| formula | symmetry | case | method | remark | result | experiment |
|---|---|---|---|---|---|---|
| BeHf₄Zr₂Cl₁₂ | P1, No. 1 | - | r2SCAN+rVV10 | - | density ρ 5.12 g/cm³; decomposition energy ΔE_d (compound minus competing phases) -32 meV/atom; cohesive energy (E_coh) 4.95 eV/atom | - |
| ThBe₁₃ | Fm3̄c, No. 226 | - | DFT (r2SCAN) | - | bulk elastic modulus 120 GPa | - |
| Tl₂WO₆ | P321, No. 150 | - | r2SCAN+U | - | bulk elastic modulus 126 GPa | - |
| Bi2IrO6 | P42/mnm | - | DFT (r2SCAN) | - | V/N 14 Å³ per atom | - |
| NbNi₈ | I4/mmm, No. 139 | - | DFT (r2SCAN) | - | bulk elastic modulus 223 GPa | - |
| Sr₁₂Mg₂ZrAs₈Te₄ | P2, No. 3 | - | HSEsol | - | computed direct gap E_g^dir 1.53 eV; density ρ 4.55 g/cm³; decomposition energy ΔE_d (compound minus competing phases) 60 meV/atom | - |
| RhCuBe₂ | P4/mmm, No. 123 | - | DFT (r2SCAN) | - | V/N 10 Å³ per atom | - |
| Na3VSe4 | Pna21 | - | r2SCAN+rVV10 | - | bulk elastic modulus 24 GPa | - |
| Na₂MgCl₄ | Pbam, No. 55 | - | hybrid DFT (HSE06) | - | computed VBM–CBM gap 6.5 eV | - |
| Li₂Ba₃H₄OCl₂ | I4/mmm, No. 139 | - | DFT (r2SCAN) | - | formation energy -1.5 eV/atom | - |
| Pd₅RuTe₄ | C2, No. 5 | - | DFT (r2SCAN) | - | magnetic moment 0.0 μ_B/atom | - |
| Mg₇Hg₈TcSe₈S₈ | R3m, No. 160 | - | DFT (r2SCAN) | - | rigidity modulus 15 GPa; Young's modulus (Y) 42 GPa | - |
| Ta₃WNi₂N | P4mm, No. 99 | (110) face, no spin | DFT (r2SCAN) | - | workfunction 4.5 eV | - |
| rutile HfO₂ | P4₂/mnm, No. 136 | (110) face | DFT (r2SCAN) | - | VBM depth below vacuum 7.5 eV | - |
| CoB | Pnma, No. 62 | (210) face | RPBE | on (210), next to B and Co | DFT-RPBE energy of side-by-side NH₃ dissociation products -0.70 eV | - |
| Ca₂TaSbO₇ | Imma, No. 74 | - | DFT (r2SCAN) | - | formation energy -2.8 eV/atom | - |
| Mg₂Cu | Fddd, No. 70 | - | DFT (r2SCAN) | - | V/N 18 Å³ per atom | volume 18.22 Å³/atom (diffraction) |
| InV2Cl6 | P2/m | - | r2SCAN+rVV10 | - | magnetic moment 0.0 μ_B/atom | - |
| Ca₅Y₄Ge₁₀ | Cmmm, No. 65 | (010) face | DFT (PBEsol) | - | surface energy σ 0.5 J m-2 | - |
| NiPd₂Ag₂Al₂ | I4/mmm, No. 139 | - | DFT (r2SCAN) | - | magnetic moment 0.0 μ_B/atom | - |
| changchengite (BiIrS) | - | - | DFT (r2SCAN) | - | density ρ 12.15 g/cm³; decomposition energy ΔE_d (compound minus competing phases) -29 meV/atom; cohesive energy (E_coh) 4.44 eV/atom | density 12.41 g/cm³ (pyrite type, 298 K, ordered, X-ray density) |
| Al₂BiSb | I4̄2d, No. 122 | - | r2SCAN+rVV10 | - | rigidity modulus 29 GPa; Young's modulus (Y) 74 GPa | - |
| Zr₃TiC₂N₂ | R3̄m, No. 166 | - | DFT (r2SCAN) | - | magnetic moment 0.0 μ_B/atom | - |
| Re₃As₇ | Im3̄m, No. 229 | (211) face | the study of a molecule's splitting in DFT (r2SCAN, on a path from the gas that only a learned potential relaxed) | on (211) | dissociative adsorption barrier of gas-phase H₂ (r2SCAN) 0 eV | - |
| Mn₂TaN₃ | Cmc2₁, No. 36 | - | hybrid DFT (HSE06) | - | computed VBM–CBM gap 2.7 eV | - |
| BaSnN2 | R-3m | - | hybrid DFT (HSE06) | - | computed VBM–CBM gap 1.8 eV | - |
| TaWN | P4/nmm, No. 129 | - | DFT (r2SCAN) | - | formation energy -0.8 eV/atom | - |
| PbFe₇Sc₁₅InS₃₂ | Cm, No. 8 | - | hybrid DFT (HSE06) | - | computed VBM–CBM gap 1.4 eV | - |
| KBaWN3 | Cmce | (010) surface | DFT (r2SCAN) | - | surface energy σ 0.4 J m-2 | - |
| Na₈GaAl₄HSi₆BO₂₆F | P1, No. 1 | - | hybrid DFT (HSE06) | - | computed direct gap E_g^dir 4.99 eV; computed band gap with SOC 4.99 eV | - |
| CsCaGaTe₃ | Cmcm, No. 63 | - | HSE06+D3 | - | magnetic moment 0.0 μ_B/atom | - |
| SrLu₂O₄ | Pnma, No. 62 | - | PBEsol, at the ground state's structure | - | estimated depth of the Ce³⁺ 5d level below the conduction band edge 0.38 eV | - |